DFT results

Calculations on α-IrLi₂O₃ with BLYP yield an atomic volume of 9.6 Å³ per atom.
Calculations on CsGdCdSe3 in Cmcm (on the r2SCAN+rVV10 structure) with HLE17 yield a calculated band gap of 0.89 eV. Measurements on it find a band gap of 2.6 eV (single crystal, (010) face).
Calculations on shandite Sn₂Co₃S₂ with HSE06+D3 yield an a-axis length of 5.333 Å and a c-axis length of 13.095 Å. Experiment gives it a = 5.37 Å (rhombohedral).
Calculations on CsCl-type RhHf with r²SCAN yield an a-axis length of 3.249 Å. In the lab, RhHf (Pm-3m) shows a = 3.227 Å (experimental value quoted from Pearson's Handbook).
With LC-ωPBE, we obtain for rhombohedral AgAsSe₂ in R3̄m, #166 (with r2SCAN cell and atomic positions) a calculated min. direct gap of 4.97 eV. In the lab, AgAsSe2 (rocksalt (B1), Fm-3m) shows a band gap of 0.9 eV.
Calculations on monoclinic In₂Li₂SiSe₆ in Cc, #9 with GGA-PBE yield an E_form of -0.76 eV atom⁻¹.
With revPBE, we obtain for fcc Au an isotropic shear modulus of 16.7 GPa, a polycrystalline Young's modulus E of 47.9 GPa, a Poisson's ratio of a randomly oriented polycrystal of 0.437, a second-order elastic constant C11 of 140 GPa, a second-order elastic constant C12 of 119 GPa and a second-order elastic constant C13 of 119 GPa. Experiment gives it a shear modulus of 27.8 GPa (298 K), a Young's modulus of 78.5 GPa (300 K), a Poisson's ratio of 0.42 (fcc), a C11 of 192.5 GPa (fcc, single crystal, 300 K) and a C12 of 164 GPa (single crystal, 298 K, adiabatic).
Calculations on 1T-VSe2 in P-3m1 with r2SCANh (remark: in its own antiferromagnetic order) yield a net magnetic moment μ of 0.00 μ_B/atom.
With GGA-PBE, we obtain for RuB2-type OsB₂ an atomic volume of 9.2 Å³ per atom. When it is measured, the volume is 9.14 Å³/atom (diffraction).
With revTPSS, we obtain for rock-salt RbF in Fm-3m a longitudinal sound velocity of 3.37 km s⁻¹, a speed of sound (shear) of 1.92 km s⁻¹ and a Debye temperature of 221 K. When it is measured, the longitudinal speed of sound is 3.416 km/s (rock salt, 295 K, Hill average of single-crystal constants, ultrasonic pulse), the transverse speed of sound is 1.828 km/s (rock salt, 295 K, Hill average of single-crystal constants, ultrasonic pulse) and the Debye temperature is 216 K (NaCl structure, 298 K, from Debye-Waller factors, X-ray/neutron diffraction or Mossbauer).
Calculations on trigonal N₆H₂₄Sb₄S₃O₁₂F₁₂ in P3, #143 with LDA yield a static dielectric constant of 9.0. Experiment gives it a static permittivity of 7.6 (single crystal, along a, independent of temperature).
Calculations on triclinic WCuO₄ in P1̄, #2 with revPBE (remark: it relaxed far from the starting structure; in its own antiferromagnetic order) yield a net magnetic moment μ of 0.00 μ_B/atom.